First-principles data

crystal & space group & system & measured & method & remark & result \\
\hline
cubic AgCl6Cs2In & - & +2% strain along [111], no Poisson relaxation & - & DFT (PBEsol) & doubtful & static εr 10.5 \\
WPO5 & Pnma & +1% biaxial strain in the (001) plane & - & DFT (PBE) & - & calculated E_gap 0.00 eV \\
Cl6Rb2W & Fm-3m & - & volume = 27.42 Å³/atom (293 K, diffraction) & rev-vdW-DF2 & - & cell volume per atom 26.3 Å³ per atom \\
Na2Ta2P3Cl3 & Amm2 & - & - & PET-OMat-S (machine-learned potential) & - & formation energy per atom -0.60 eV per atom \\
Hg2S3SeZn2 & P3m1 & - & - & DFT (PBEsol) & without LO-TO splitting & highest-frequency Γ mode without LO–TO splitting 312 1/cm \\
wurtzite GaN & P63mc & +2% uniaxial deformation along [1-100] & - & DFT (PBEsol) & - & lowest Γ-point phonon frequency excluding acoustic modes (imaginary reported as negative) 137.3 1/cm \\
HfZrW2Mo2 & Imm2 & - & - & DFT (PBE) & - & cell volume per atom 18.5 Å³ per atom \\
HfN4TiZr2 & Pmm2 & - & - & WC & - & near-Fermi-level density of states (DOS, window half-width ≈ 0.2 eV) 0.358 states/eV per atom \\
Cd4SeTe3 & P-4m2 & - & - & MACE-MPA-0 (machine-learned potential) & - & formation energy per atom -0.52 eV per atom \\
Cl4PtRb2 & P4/mmm & - & - & PET-OMAD-S (machine-learned potential) & without LO-TO splitting & highest-frequency Γ mode without LO–TO splitting 332 1/cm \\
hcp Ir & - & external pressure of 5 GPa & - & MEAM (force field) & - & lowest Γ-point phonon frequency excluding acoustic modes (imaginary reported as negative) 146.8 1/cm \\
B3Ga2N6Sc & Cm & - & - & DFT (PBEsol) & - & lowest Γ-point phonon frequency excluding acoustic modes (imaginary reported as negative) 76.83 1/cm; mean electronic dielectric constant ε∞ 6.296 \\
CuHfO6ScTi & R3 & - & - & SevenNet-l3i5 (machine-learned potential) & without LO-TO splitting & highest-frequency Γ mode without LO–TO splitting 633 1/cm \\
GeSnTe2 & R-3m & +2% uniaxial deformation along [11-20] & - & DFT (PBEsol) & - & unit-cell parameter c 21.02 angstrom; theoretical density 6.490 g/cm3; avg. NN distance rNN 3.012 angstrom; shortest Sn–X distance (X in the first shell) 3.125 angstrom; maximum first-shell Sn–neighbour separation r_max 3.136 angstrom; mean transverse normal strain -0.602 % \\
B20 FeSi & - & - & formation enthalpy = -80.33 kJ/mol (298 K) & LAK & doubtful: it includes the strain energy of another functional's geometry & formation energy per atom 0.04 eV per atom \\
Al4As3P & R3m & +3% isotropic strain within the (0001) plane & - & PBE0 & doubtful: the k-mesh, or the interpolation on it, may be too coarse & calculated E_gap 2.65 eV \\
KO6Ti2Y & P4/mmm & - & - & DFT (PBEsol) & - & formation energy per atom -3.11 eV per atom \\
Ba2O6SnTi & Pmm2 & -0.8% uniaxial deformation along [001] & - & DFT (PBEsol) & - & conduction-band effective mass 0.35 m₀ \\
AgAsCa & P-62m & +0.8% isotropic strain within the (0001) plane & - & DFT (PBE) & - & strain energy 0.932 meV/atom; mean in-plane stress (negative in compression) 0.887 GPa \\
GeSi & P3m1 & under biaxial strain of +3% in the (0001) plane, other dimensions fixed & - & DFT (PBEsol) & - & strain energy 23.47 meV/atom; mean in-plane stress (negative in compression) 5.439 GPa \\
CaO6PbSn2 & P4/mmm & - & - & DFT-LDA & - & lowest Γ-point phonon frequency excluding acoustic modes (imaginary reported as negative) -141.5 1/cm \\
GeN4SiZn2 & P21 & +4.5% isotropic strain within the (100) plane & - & DFT (PBE) & - & strain energy 47.98 meV/atom; mean in-plane stress (negative in compression) 14.50 GPa \\
SnGeBiSb3Te8 & Pm & - & - & PET-OMat-S (machine-learned potential) & - & formation energy per atom -0.02 eV per atom \\
GeTi2O6 & C222 & - & - & DFT (PBE) & - & theoretical density 2.519 g/cm3; avg. NN distance rNN 1.791 angstrom; length of lattice vector a 5.708 angstrom; length of lattice vector b 9.792 angstrom; unit-cell parameter c 6.235 angstrom; average of the 4 shortest interatomic distances from the Ti site 1.818 angstrom \\